Calculated properties

MoRu2Ni in P-6m2, No. 187 by r²SCAN → volume per atom 13.4 Å³/atom
Ag4TiSe4 in I-42m, No. 121 by r²SCAN → hole effective mass m_h* harmonically averaged over directions 1.230 m0
Zr2RuSi2 in Immm, No. 71 by LDA (remark: doubtful: it includes the strain energy of another functional's geometry) → ΔH_f -0.95 eV/atom
LaYNi8Ge2 in Immm by MACE-MPA-0 (machine-learned potential) → G_H 61.42 GPa, Young's modulus (Voigt–Reuss–Hill average) 161.0 GPa, frequency of the highest optical mode at Γ in the computed cell 284.6 cm-1, mixing enthalpy with respect to Cmmm LaNi4Ge and Cmmm YNi4Ge -2.139 meV per atom, Poisson's ratio from the Hill-averaged bulk and shear moduli 0.311, v_L (polycrystal) 5.271 km s⁻¹
Ti3S3SeTe2 in P31m, No. 157 by HSE06+D3(BJ) → calculated VBM–CBM gap 0.00 eV
Hf4ZnO2S in P-6m2, No. 187 by r²SCAN → N(E) within ~0.2 eV of E_F 0.604 states/eV per atom
Na4H2O2BrCl in Pm, -1% uniaxial strain along [010] by CAM-B3LYP → calculated VBM–CBM gap 7.68 eV
B2PN in P-4m2, No. 115 by GLLB-SC → hole effective mass m_h* harmonically averaged over directions 0.293 m0
CdHgVO4 in Cm, No. 8 by r²SCAN → volume per atom 13.6 Å³/atom
GeS2 in P42/nmc by r2SCAN+D3(BJ) → volume per atom 22.2 Å³/atom; vs lab value: GeS2 (I-42d): volume 22.88 Å³/atom (diffraction)
ordered SrScIn0.75Ga0.25 in I4mm, No. 107, -1% uniaxial strain along [110] by PET-OMat-S (machine-learned potential) → total energy per atom referenced to zero strain 0.668 meV per atom, uniaxial stress (tension positive) -0.619 GPa
ordered LaSb0.2P0.8 in Immm, No. 71 by MACE-MPA-0 (machine-learned potential) → G_H 42.16 GPa, Young's modulus (Voigt–Reuss–Hill average) 103.7 GPa, Poisson's ratio from the Hill-averaged bulk and shear moduli 0.229, v_L (polycrystal) 4.734 km s⁻¹, speed of sound (shear waves, polycrystal) 2.806 km s⁻¹, Debye temperature from elastic wave velocities 300.6 K
Y2Sc2Sn2N in I4/mmm by PET-OMat-S (machine-learned potential) → volume per atom 22.4 Å³/atom
InAl5N6 in P3m1, No. 156 by HSE06 → volume per atom 11.2 Å³/atom
InTe in Cm, No. 8 by DSH → calculated VBM–CBM gap 1.28 eV; vs lab value: InTe (I4/mcm): band gap 0.22 eV (polycrystal, optical absorption)
GaAl3BAs5 in R3m, No. 160 by PBEsol → frequency of the lowest Γ-point optical mode (negative values denote imaginary frequencies) 46.04 cm-1
Ag2CuSbSe4 in I-4, on the lattice of Ag2CuPSe4 by HSE06 → calculated lowest direct band-gap energy E_dir 0.525 eV
TaNbO2Br4I2 in Cm, -0.8% uniaxial strain along [001] by rVV10 → total energy per atom referenced to zero strain 0.121 meV per atom, uniaxial stress (tension positive) -0.154 GPa
ZrAuZn4 in P6/mmm by PBEsol → frequency of the lowest Γ-point optical mode (negative values denote imaginary frequencies) 67.65 cm-1
AgLiAl2Se4 in I-4, No. 82 by PBEsol → volume per atom 23.4 Å³/atom
AgMgBi in F-43m, No. 216, at 3 GPa by HSE03 (remark: without LO-TO splitting) → highest-frequency Γ mode without LO–TO splitting 170 cm-1
Nb4ZnGeC2 in P-6m2 by PET-OMat-S (machine-learned potential) → ΔH_f -0.47 eV/atom
Sb4O2S2TeSe in Cm, No. 8 by DD-r2SCANH → calculated VBM–CBM gap 1.33 eV
CdSiN2 in I-42d, No. 122 by r²SCAN → ΔH_f -0.73 eV/atom